Simulation summary

## Hf3ZrS8 (space group P2/m)
HSE06+D3 results
computed band-gap energy: 1.79 eV

## tetragonal InAl2BSb4 (space group P-4m2)
DFT-HSE06 results
computed Eg^dir: 0.447 eV

## trigonal BeMg7S6Se2 (space group P3m1)
DFT-r2SCAN results
hole conductivity effective mass (directional harmonic mean): 0.731 mₑ

## orthorhombic AgFe2SbTe4 (space group Aem2), (001) biaxial strain, ε = +1.2%
DFT-r2SCAN results
remark: doubtful: it relaxed to a cell whose proportions differ from the given one's by over 8%
magnetization M: 0.01 Bohr magnetons per atom

## hexagonal Ti4SnSb (space group P-6m2)
DFT (LDA) results
DOS within ~0.2 eV of EF: 1.161 states/eV per atom

## cubic SrC6 (space group Pm-3m)
DFT-PBEsol results
atomic volume: 9.1 Å³/atom

## monoclinic CuSn2As3 (space group Cc), applied [100]–[010] shear of +3%
SOGGA11 results
strain energy: 1.817 meV atom⁻¹
τ: 0.738 GPa

## hexagonal SrCu (space group P6_3/mmc)
vdW-DF-cx results
B0: 32 GPa

## GeSe (space group P63/mmc)
MS2 results
computed band-gap energy: 0.00 eV
experiment: GeSe (Pnma): band gap = 1.0 eV (single crystal, optical absorption)

## orthorhombic C4H11NO2Se (space group Pmn2_1)
rVV10 results
electron effective mass: 1.02 mₑ

## tetragonal TiGeSe (space group P4/nmm), under uniaxial strain of +1% in the [100] direction, other dimensions fixed
DFT-PBEsol results
strain energy: 0.869 meV atom⁻¹
uniaxial stress (+ tensile, − compressive): 2.218 GPa

## hexagonal VSe (space group P6_3/mmc), under uniaxial strain of +1.6% in the [1-100] direction
DFT-HSE06 results
remark: not the ground state
maximum local spin moment: 2.735 Bohr magnetons

## NiCo2CuAl4 (space group R-3m)
MACE-MPA-0 (machine-learned potential) results
Voigt–Reuss–Hill shear modulus: 70.08 GPa
VRH Young's modulus: 185.1 GPa
c11: 294.7 GPa
c12: 123.2 GPa
c13: 97.93 GPa
c33: 320.9 GPa

## monoclinic TaRh (space group P2_1/m)
DFT-HSE06 results
atomic volume: 15.7 Å³/atom

## EuRu4Sb12 (space group Im-3)
r²SCAN+rVV10 results
ΔEf: -0.38 eV atom⁻¹

## Ba2BiTaO6 (space group R-3), +2.4% shear strain between [1-100] and [0001]
HSE12 results
computed Eg^dir: 3.952 eV
experiment: Ba2BiTaO6 (R-3): band gap = 3.2 eV (film, 40 nm, optical absorption)

## vacancy-ordered double perovskite Cs2PtCl6, under uniaxial strain of +1.6% in the [110] direction, other dimensions fixed
DFT-PBEsol results
min. optical phonon freq. at Γ (imag. as negative): 45.66 cm-1
ε∞ (isotropic average): 3.194
polarization-averaged long-wavelength refractive index: 1.787
experiment: unstrained Cs2PtCl6 (cubic I1_1, Fm-3m): refractive index = 1.757 (at 589 nm)

## tetragonal SrCu2GeS4 (space group I-42m)
DFT-HSE06 results
computed band-gap energy: 1.84 eV
experiment: SrCu2GeS4 (trigonal): band gap = 2.8 eV

## rhombohedral CoNi3Si4 (space group R3)
DFT-r2SCAN results
unit cell dimension a: 6.288 Å
lattice parameter c: 7.638 Å
calculated density: 6.615 g/cm^3
nearest-neighbor distance averaged over all atoms: 2.324 Å
shortest center-to-vertex distance in the Co coordination polyhedron: 2.294 Å
first-shell Co bond distance (max.): 2.390 Å

## Y2IrNi3 (space group R-3m)
r²SCAN+rVV10 results
ΔEf: -0.54 eV atom⁻¹

## rhombohedral MnTiH6 (space group R-3m)
DFT-r2SCAN results
magnetization M: 0.29 Bohr magnetons per atom

## hexagonal RbIrS2 (space group P6_3/mmc)
DFT-r2SCAN results
electron effective mass: 0.41 mₑ

## orthorhombic MgGa2SnN4 (space group Pmm2)
r²SCAN+SOC results
hole conductivity effective mass (directional harmonic mean): 0.333 mₑ

## La2TaPt4Si3 (space group P-4m2)
PET-OMat-S (machine-learned potential) results
c44: 61.55 GPa
Voigt-Reuss-Hill Poisson ratio ν_VRH: 0.356
isotropic aggregate VP: 4.192 km s⁻¹
transverse wave speed cT in a polycrystalline solid: 1.981 km s⁻¹
θD from elastic constants: 247.9 K